DFT results

BiLuO2 (R-3m), under uniaxial strain of +0.75% in the [0001] direction / r²SCAN / density of states within about 0.2 eV of the Fermi level 0.114 states/eV per atom / energy relative to the unstrained cell 0.651 meV/atom / uniaxial stress, positive in tension 1.800 GPa
InNi2Co2U (Pm) / SevenNet-0 (machine-learned potential) / energy of formation -0.17 eV/atom
C7H7NO2S4 (P21/c), 3 GPa / HSE06+D3 / theoretical band gap 2.07 eV
Zn6SSe2Te3 (Amm2) / GGA-PBEsol / energy of formation -0.52 eV/atom
Sc5Sb4S (Immm), under uniaxial strain of -0.8% in the [010] direction / r²SCAN / longest distance from Sb to its first shell of neighbours 2.949 Å / mean transverse strain 0.105 %
sulphur (S) (P3221), 1 GPa / r2SCAN+D3(BJ) / hole mass (harmonic mean over directions) 1.327 m_e
PdTa4 (I4/m) / r²SCAN / lattice constant a 7.176 Å / lattice constant c 3.383 Å / density 15.82 g/cm³ / mean distance to the nearest neighbour 2.815 Å
W4Te7S (Pm), under biaxial strain of +1.5% in the (001) plane, other dimensions fixed / r2SCAN+D3(BJ) / theoretical band gap 0.00 eV
Ga2RuTi6 (P-62m) / MACE-MPA-0 (machine-learned potential) / shear modulus (Hill average) 41.60 GPa / Young's modulus (Hill average) 111.6 GPa / elastic constant C11 164.4 GPa / elastic constant C12 95.28 GPa / elastic constant C13 96.30 GPa / elastic constant C33 148.6 GPa
ScAs3Se4Te2 (Cm) / rev-vdW-DF2 / hole mass (harmonic mean over directions) 0.318 m_e
AgCu2Sn3S8 (R-3m) / GGA-PBEsol / density of states within about 0.4 eV of the Fermi level 0.311 states/eV per atom / elastic constant C11 127.7 GPa / elastic constant C12 69.84 GPa / elastic constant C13 27.89 GPa / elastic constant C33 37.90 GPa / elastic constant C44 2.35 GPa
OsCl4 (Cmmm) / HSE06+D3 / theoretical band gap 2.09 eV
GaMn3Sc2 (R-3m), 5 GPa / TM / density of states within about 0.2 eV of the Fermi level 0.785 states/eV per atom
Ba2GaSbO6 (Fm-3m) / mTASK (remark: doubtful) / hole mass (harmonic mean over directions) 1.044 m_e
GeF4 (C2/c) / HSE06+D3 / shortest distance from F to its first shell of neighbours 1.690 Å / longest distance from F to its first shell of neighbours 1.690 Å
InZnRbCl6 (P312) / HSE / theoretical band gap 5.22 eV
FeMg2O4 (Cmmm), uud state / r²SCAN / largest spin moment on one atom 1.915 μB / energy relative to the parallel start -87.51 meV per Fe atom
NbCaBa2O6 (C2/m) / r²SCAN / volume 15.4 Å³/atom
MnFePtNi5 (P4/mmm) / PBEsol+DMFT / largest lasting moment of a d shell in the paramagnet 3.514 μB / largest instantaneous moment of a d shell 3.683 μB
CH7Ga3O (P-1) / rVV10 / energy of formation 0.08 eV/atom
Ga2TeSe (Ima2) / HSE / theoretical band gap 0.51 eV; vs experimental value: GaTe0.5Se0.5 (alloy, monoclinic, C2/m): band gap 1.8 eV (nanostructure, photoluminescence)
As4Te3 (R-3m), under biaxial strain of +1.6% in the (0001) plane, other dimensions fixed / OFR2 / theoretical band gap 0.00 eV
ZrIr7 (Fm-3m), +2% uniaxial strain along [110], other dimensions held / rMS-RPBEl / density of states within about 0.2 eV of the Fermi level 0.757 states/eV per atom
Fe5Co2Pt2Ni (P4mm) / SevenNet-l3i5 (machine-learned potential) (remark: without LO-TO splitting) / top optical phonon 334 cm-1